Simulation summary

- ScPdZn (Cmcm), (100) surface, 8.5 Å film: PBEsol work function φ 4.07 eV
- rhombohedral BTO (R3m, #160): PBEsol lattice parameter a 5.635 Å, lattice parameter c 6.923 Å, theoretical density 6.102 g/cm³, mean distance to the closest neighbouring atom 2.063 Å, average nearest-neighbor distance around Ba (CN = 12) 2.822 Å; vs experiment: a = 5.655, c = 6.953 Å (diffraction); BaTiO3 (phase not stated): density = 5.9 g/cm³ (described as isotropic)
- TiS2 (Pca21), (110) surface, 12.7 Å film: HSE03 E_vac − E_VBM 5.85 eV
- ordered In0.25Ga0.75Se0.5S0.5 (P3m1, #156), Al_In defect, 1 in 4: LDA (remark: doubtful: it includes the strain energy of another functional's geometry) energy of substitution -0.96 eV
- fluorite-type platinum dialuminide(110) surface (Fm-3m, #225), 10.4 Å film: PBEsol mean distance to the closest neighbouring atom 2.509 Å, z_max − z_min of the slab's atomic positions 8.163 Å, shortest interatomic distance d_min 2.496 Å
- NiAs, (11-20) film, about 7 Å thick, with Co for the outermost Ni: revPBE work function φ 4.85 eV
- CdHgI4 (P-4m2), Te substituting for I (next to 2 Cd), 1 in 16: PBE+D3(BJ) theoretical max. energy gap near EF 0.815 eV, theoretical energy of the lowest unoccupied state relative to the highest occupied state 0.172 eV
- RuIr (R-3m), (11-20) surface, 8.0 Å film: rev-vdW-DF2 (remark: doubtful) average DOS within approximately ±0.2 eV of the Fermi level 1.270 states/eV per atom
- WMoB4 (R3m), neutral B vacancy (site 3 of 4), 24-atom cell: PW91 average DOS within approximately ±0.4 eV of the Fermi level 0.281 states/eV per atom
- ordered NaZnAs0.5Sb0.5 (P4mm, #99), Li_Zn defect, 25% Li: PBEsol average DOS within approximately ±0.4 eV of the Fermi level 0.155 states/eV per atom
- ordered Sn0.5Si0.5O2 (P321, #150): SevenNet-l3i5 (machine-learned potential) heat of formation -2.01 eV per atom
- L12 VPt3(111) surface, 9.1 Å film: MEAM (force field) E_surf 2.06 J/m²
- La2O2S (lanthanum oxysulfide) (C2/m, #12), under +1.2% of biaxial strain in the (10-10) plane: PBEsol lattice parameter a 6.896 Å, unit-cell edge length b 4.064 Å, lattice parameter c 6.954 Å
- NbMoN2(11-20) surface (P-6m2, #187), 8.9 Å film: LDA average DOS within approximately ±0.2 eV of the Fermi level 0.439 states/eV per atom
- Si4C(100) surface (I-4m2, #119), 5.3 Å film: LDA average DOS within approximately ±0.2 eV of the Fermi level 0.438 states/eV per atom
- WTiC2(11-20) surface (P-6m2, #187), 5.4 Å film: r2SCAN E_surf 2.39 J/m²
- CuPt-ordered Ga0.5Al0.5As, V_As^{0} defect (next to 3 Al and 1 Ga), 64-atom cell, from the pure elements: PBEsol (remark: doubtful: it includes the strain energy of another functional's geometry) defect formation enthalpy ΔHf 3.85 eV
- GaPSe4(100) surface (I-4, #82), 6.0 Å film: revPBE E_vac − E_VBM 5.36 eV
- GeSb2Te4 (R3m), neutral Sb vacancy (site 2 of 2), 28-atom cell, from the pure elements: PET-MAD-S 1.6 (machine-learned potential) (remark: doubtful: it includes the strain energy of another functional's geometry) defect formation enthalpy ΔHf 0.52 eV
- TiMoC (I-4m2, #119): SCAN average DOS within approximately ±0.4 eV of the Fermi level 0.563 states/eV per atom
- ordered Sn0.25Ge0.75 (P63mc, #186), Sn_Ge^{0} defect (next to 1 Ge and 3 Sn), 32-atom cell: PBEsol average DOS within approximately ±0.4 eV of the Fermi level 0.115 states/eV per atom
- rhombohedral Al$_{2}$ScYO$_{6}$ (R3, #146), Hg on the Sc site, substitution level 1/4: LDA lattice parameter a 5.189 Å, lattice parameter c 13.37 Å, average of the 6 shortest interatomic distances from the doping site 2.262 Å, atomic volume change ΔΩ/Ω0 1.590 %
- PNbO4 (Pna21, #33): LDA theoretical band-gap energy 2.00 eV
- In3Ga2AlN6 (Cm, #8): GFN1-xTB (tight binding) polycrystalline P-wave velocity 4.962 km/s, polycrystalline transverse sound velocity 2.596 km/s, Debye temperature (elastic) 352.6 K
- ZrTiN (Cmmm, #65): PBE average DOS within approximately ±0.4 eV of the Fermi level 0.543 states/eV per atom
- PtNi2 (I4/mmm): LDA (remark: doubtful) spin polarisation near the Fermi level -50.01 %
- CdInAlO4 (Imma, #74), Ga_Cd defect, 1 in 4: PBEsol+D3 theoretical max. energy gap near EF 1.328 eV, theoretical energy of the lowest unoccupied state relative to the highest occupied state 0.000 eV
- ordered Mo0.5W0.5O2 (P-6m2, #187): PBE+D3(BJ) theoretical density 8.271 g/cm³, mean distance to the closest neighbouring atom 2.044 Å, average nearest-neighbor distance around W (CN = 6) 2.049 Å, average nearest-neighbor distance around Mo (CN = 6) 2.038 Å
- HfZr2S5Se (P3m1), As substituting for Se, 1 in 4: PBE+D3(BJ) energy of substitution 2.07 eV
- Ge5C3 (P-43m): r2SCAN polycrystalline P-wave velocity 6.995 km/s, polycrystalline transverse sound velocity 4.338 km/s, Debye temperature (elastic) 585.7 K
- ordered Ge0.875Si0.125 (Amm2, #38): GFN1-xTB (tight binding) theoretical energy of the lowest unoccupied state relative to the highest occupied state 0.082 eV
- MgY2 (R32, #155): revPBE average DOS within approximately ±0.4 eV of the Fermi level 1.297 states/eV per atom